Within HSE06, with a core hole and no reference, Sr3Sn2O7 [Cmcm] is found to have an average O 1s binding energy (HSE06, core hole) of 526.30 eV.
Within Boltzmann equation in r²SCAN+U, orthorhombic perovskite ScCrO3 (remark: without scattering by spins) is found to have a κL,max/κL,min at room temperature from the r²SCAN+U phonon BTE of 1.24, a minimum over directions of the lattice thermal conductivity κl at room temperature from Boltzmann transport using r2SCAN with a Hubbard U correction of 5.40 W/mK and an average κ_lat (r2SCAN+U, 300 K) of 5.97 W/mK.
Within r²SCAN, the (132) surface of NbW3Mo2 [Imma] is found to have a surface energy γ of 3.2 J m⁻².
The (111) surface of A15 V3As [Pm-3n] was studied in r²SCAN, where its work function φ equals 3.9 eV.
Within r²SCAN+U, Li2NiW2O8 [P-1] is found to have a mean atomic volume of 10 Å^3/atom. In experiments on it, the volume is 10.34 Å³/atom (diffraction).
Within r²SCAN with the gap of HSE06, with independent particles, Cs2PtC2 [P-3m1] is found to have an extinction coefficient κ of the film at a wavelength of 248 nm of 0.86 and a film refractive index at 248 nm of 1.62.
AuGaTeSe [Cc] was studied in perturbation theory (r²SCAN), where its electronic relative permittivity εel provided to AMSET equals 9.5.
Within r²SCAN, the (10-14) surface plane of O3-NaScO2 is found to have a surface energy γ of 0.9 J m⁻².
Within r²SCAN+rVV10, the (201) surface plane of InAs [P42/mnm] is found to have a surface energy γ of 0.6 J m⁻². When InAs (F-43m) is measured, the surface energy is 0.43 J/m² (single crystal, (110) face, indentation).
Within r²SCAN, YRu2O6 [P-31m] is found to have a largest atomic magnetic moment of 1.34 μ_B, a net magnetization of 0.00 T and an E(lowest non-FM order) − E(FM) of -13 meV per magnetic atom.
Within PBEsol, for the best-conducting or the mean polarisation, Y2CoSi2 [C2/m] (wavelength: 1064, thickness: 10) (remark: above a zero of ε1 at 1.18 eV that is too damped to count) is found to have a lowest plasmon energy (best-conducting or mean polarization) of 15.54 eV.
Cu2WO4 [P-1] was studied in r²SCAN, where its largest principal value of the r2SCAN BTE lattice thermal conductivity tensor at room temperature equals 1.68 W/mK.
Mg5TeSe4 [I-4m2] was studied in r²SCAN+rVV10, where its κph,a (300 K, r2SCAN BTE) equals 13.49 W/mK, its r2SCAN lattice thermal conductivity κL in the b direction at room temperature from the phonon Boltzmann equation equals 13.49 W/mK, its lattice contribution to the c-axis thermal conductivity at room temperature from Boltzmann transport theory at the r2SCAN level equals 7.44 W/mK, its MFP below which phonons contribute 50% of κ_lat at room temperature (r²SCAN, BTE) equals 60.4 nm, its isotropic average of the lattice thermal conductivity tensor at room temperature without isotopic disorder (phonon Boltzmann equation, r2SCAN meta-GGA) equals 12.27 W/mK and its four-phonon contribution to the total scattering rate of heat-carrying phonons at room temperature (BTE, r2SCAN) equals 17.0 %.
Within Boltzmann transport at a constant relaxation time (r²SCAN's bands fitted to HSE06's, with spin-orbit coupling), Bi6MoO12 [R-3] (temperature: 900, bands: hse06, doping: 19) is found to have a CRTA Seebeck coefficient α at 900 K for 10¹⁹ cm⁻³ electron doping of -541 μV/K, an electron conductivity effective mass at 900 K and a carrier concentration of 10¹⁹ cm⁻³ of 1.87 m0, a Nv*K* for 10¹⁹ electrons/cm³ at T = 900 K of 1.3, a peak thermoelectric power factor (PF) for electrons at 900 K with a constant relaxation time of 10 fs of 34.0 μW/(cm K²), a (S²σ)_max for electron doping along the highest-PF axis (CRTA, τ = 10 fs, T = 900 K) of 42.2 μW/(cm K²) and an n-type PF_best/PF_worst at 900 K and the optimal doping for the best axis of 2.2.
Within r²SCAN, the (201) surface plane of HoNiCu4 [Cmmm] (nonmagnetic calculation) is found to have a work function φ of 4.1 eV.
zinc-blende GaP [F-43m] was studied in HSEsol, where its magnetic moment equals 0.0 μ_B/atom.
Within an independent-particle absorption spectrum (r²SCAN+U, shifted to HSE06's gap), MnGeF6 [Fm-3m] (gap: HSE06, wavelength: 193, thickness: 500) is found to have a theoretical offset of the absorption edge above Eg of 0.76 eV, a n at 193 nm of 1.61 and a double refraction for 193 nm light of 0.136.
Within r²SCAN+U, Sc7V9O24 [P1] is found to have a mean atomic volume of 11 Å^3/atom.
Within r²SCAN+rVV10, the (110) surface plane of Cd2Sn2SbAs3 [C2] is found to have a surface energy γ of 0.7 J m⁻².
The (11-20) surface of RhPd2Be3 [P-3m1] was studied in r²SCAN, where its work function φ equals 4.8 eV.
Within r²SCAN, Hf2CoIn [Fm-3m] is found to have a mean atomic volume of 19 Å^3/atom.
Within GGA-PBEsol, Mn3CoSi [P213] is found to have a theoretical band gap Eg of 0.0 eV.
Within r²SCAN+rVV10, A15 Nb3Bi is found to have an intermediate-to-maximum principal plasma frequency ratio of 1, a solar absorptivity of a planar surface of 40 %, a T_vis (daylight, 10 nm thick film) of 14 %, a plasmonic FOM (−Re ε/Im ε) at 633 nm of 0.00, a reflectance at 633 nm of 57 % and a variation of reflectance R with polarisation at 633 nm of 0 points.
NiGeTeO6 [P312] was studied in r²SCAN+U, where its largest atomic magnetic moment equals 1.76 μ_B, its net magnetization equals 0.00 T and its E(lowest non-FM order) − E(FM) equals -6 meV per magnetic atom.
Within ensemble Monte Carlo (on r²SCAN's valleys corrected by HSE06), CdAlSbTe [R3m] is found to have an average electron transit velocity for the first 50 nm traveled in a 100 kV/cm field of 3.28 10⁷ cm/s and an electron drift velocity at 100 kV/cm of 0.73 10⁷ cm/s.
Ag2Mo2O7 [P-1] was studied in r²SCAN+rVV10, where its mass density equals 6.08 g/cm³, its E_hull (compound itself excluded from the hull) equals -8 meV atom⁻¹ and its cohesive energy Ec equals 5.10 eV per atom.
The (110) surface plane of wurtzite-derived BeSiN2 was studied in r²SCAN, where its surface energy γ equals 2.4 J m⁻².
Within r²SCAN+rVV10, CdSnSbP [I212121] is found to have a shear modulus of 24 GPa and a modulus of elasticity of 62 GPa.
Within r²SCAN, PrMgTl [P-62m] is found to have a mass density of 7.42 g/cm³, an E_hull (compound itself excluded from the hull) of -66 meV atom⁻¹ and a DOS at the Fermi level of 0.11 per eV per atom.
Within r²SCAN, La2MgMnO6 [R-3] is found to have a ΔEf of -3.2 eV per atom.
Within r²SCAN, BiNi2O4 [Fd-3m] is found to have a hyperbolic bandwidth of 0.00 eV, a chroma of 5, a CIELAB lightness of 52, an a* value of 4, a b* component in CIE L*a*b* color space of -4 and a lowest plasma energy ħω_p over all polarisations of 1.16 eV.
Within r²SCAN, the (110) surface plane of Ba8Zr3Sb4O24 [I4/mmm] (remark: may be polar) is found to have a surface energy γ of 1.3 J m⁻².